First-principles data

Task: estimate the HISS result for α-cesium antimony chloride (space group P321) (r2SCAN+rVV10 optimized structure).
Answer: calculated lowest direct bandgap 3.30 eV
Measurements on Cs3Sb2Cl9 (orthorhombic beta phase, Pnma) find an optical gap of 2.98 eV (UV-vis diffuse reflectance).

Q: What does hybrid DFT (HSE06) give for orthorhombic PbCuAsS₃ (space group Pmn2₁) (structure relaxed at the r²SCAN level)?
A: The calculated lowest direct bandgap is 1.72 eV.
When it is measured, the band gap is 1.33 eV (295 K).

Q: What does LC-ωPBE give for BaCu2GeS4 (space group P3121) (on the r2SCAN structure)?
A: The calculated lowest direct bandgap is 7.28 eV.
Experiment gives it a band gap of 2.47 eV (powder).

Q: What does HSEsol give for fluorite ceria?
A: The calculated lowest direct bandgap is 3.85 eV.
Experiment gives it a smallest direct gap of 3.37 eV (fluorite, powder, diffuse reflectance).

Task: estimate the HSEsol result for Ba3InS4Cl (space group I4/mcm).
Answer: calculated lowest direct bandgap 3.93 eV

Task: estimate the BLYP result for spinel magnesium chromite.
Answer: calculated lowest direct bandgap 1.84 eV
Experimentally, MgCr2O4 (Fd-3m) has a band gap of 2.98 eV (nanostructure).

Task: estimate the PBE0 result for monoclinic CsBa₂SnS₄Cl (space group P2₁/c).
Answer: calculated lowest direct bandgap 4.49 eV

Q: What does r2SCANh give for lanthanum hafnate pyrochlore?
A: The calculated lowest direct bandgap is 5.81 eV.

Q: What does revTPSS give for wurtzite BeO (space group P63mc)?
A: The calculated lowest direct bandgap is 7.43 eV.
When it is measured, the band gap is 10.6 eV.

Q: What does G0W0@PBE give for lorándite TlAsS₂ (r2SCAN+rVV10 optimized structure)?
A: The calculated lowest direct bandgap is 2.50 eV.
In the lab, TlAsS2 (P21/c) shows a band gap of 1.8 eV (lorandite).

Task: estimate the r2SCAN0 result for orthorhombic neodymium(III) telluride (Nd₂Te₃) (space group Pnma) (r2SCAN+rVV10 optimized structure) (remark: 4f levels left out).
Answer: calculated lowest direct bandgap 1.16 eV
When Nd2Te3 (Th3P4 type, I-43d) is measured, the band gap is 0.6 eV.

Task: estimate the DFT-PBE result for orthorhombic CsYHgSe₃ (space group Cmcm).
Answer: calculated lowest direct bandgap 1.39 eV
Measurements on it find a band gap of 2.54 eV (orthorhombic, single crystal, (001) face, measured on (001) crystal face).

Q: What does HSEsol give for CrCl2 (space group Pnnm)?
A: The calculated lowest direct bandgap is 3.58 eV.

Q: What does HSE06+D3 give for cubic LaPdBi (space group F4̄3m)?
A: The calculated lowest direct bandgap is 1.32 eV.

Task: estimate the HSE06+D3 result for monoclinic BaSnS₂ (space group P2₁/c).
Answer: calculated lowest direct bandgap 2.50 eV
In experiments on it, the band gap is 2.4 eV (monoclinic).

Q: What does AM05 give for tetragonal Na₃MoO₄Cl (space group P4/nmm)?
A: The calculated lowest direct bandgap is 4.44 eV.